| Compound | Space group | System | Method | Remark | Result | experimental value |
|---|---|---|---|---|---|---|
| KNaHgTe2 | I-4m2 | - | WC | - | volume 32 Å³ per atom | - |
| BaZnAlSi2 | I-4m2 | - | PBEsol | - | volume 20 Å³ per atom | - |
| SnSTe | P21/c | - | r²SCAN+rVV10 | - | volume 33 Å³ per atom | - |
| Sc3O | P63/mcm | - | PBEsol | without LO-TO splitting | ω_max(Γ) 551 cm-1 | - |
| 2H-InAs | - | +1.6% strain applied along the [0001] axis | r2SCAN | - | total energy per atom referenced to zero strain 2.287 meV atom⁻¹; stress along the uniaxial loading direction (positive for tension) 1.595 GPa | - |
| ScPt2Zn3 | P6/mmm | +1% biaxial strain in the (0001) plane | HSE06 | without LO-TO splitting | ω_max(Γ) 283 cm-1 | - |
| CrSnS2 | R-3m | - | r2SCAN | not the ground state | lowest zone-center optical phonon frequency (negative if imaginary) 21.68 cm-1 | - |
| YZnSn2 | P4/nmm | - | LDA | - | lowest zone-center optical phonon frequency (negative if imaginary) 52.21 cm-1 | - |
| HfTeH2 | R3m | - | HSE06 | - | calculated Eg 0.8 eV | - |
| InTaO4 | Cmmm | - | AM05 | - | volume 12 Å³ per atom | InTaO4 (P2/c): volume = 11.98 Å³/atom (diffraction) |
| LuYTl2Te3S | Pm | - | r2SCAN | - | E_f -1.3 eV per atom | - |
| Sn4S7Se | R3m | at 4.5 GPa | r2SCAN | - | lowest zone-center optical phonon frequency (negative if imaginary) 59.59 cm-1; average κL at 300 K 7.791 W/mK; κL (⊥ c, 300 K) 7.572 W/mK; c-axis phonon thermal conductivity κph at T = 300 K 8.229 W/mK; average lattice thermal conductivity of the isotopically pure crystal at 300 K 7.958 W/mK | - |
| Rh2CuAl3 | P4/mmm | - | LAK | - | volume 14 Å³ per atom | - |
| Fr2Ag3Cl5 | C2/m | at the lattice parameters of Fr2Na3Cl5 | DD-r²SCANH | - | calculated Eg 5.1 eV | - |
| Hf2PdIn | P4/mmm | - | rSCAN | - | volume 19 Å³ per atom | - |
| MgCaTe2 | P4/mmm | - | r²SCAN+SOC | - | volume 30 Å³ per atom | - |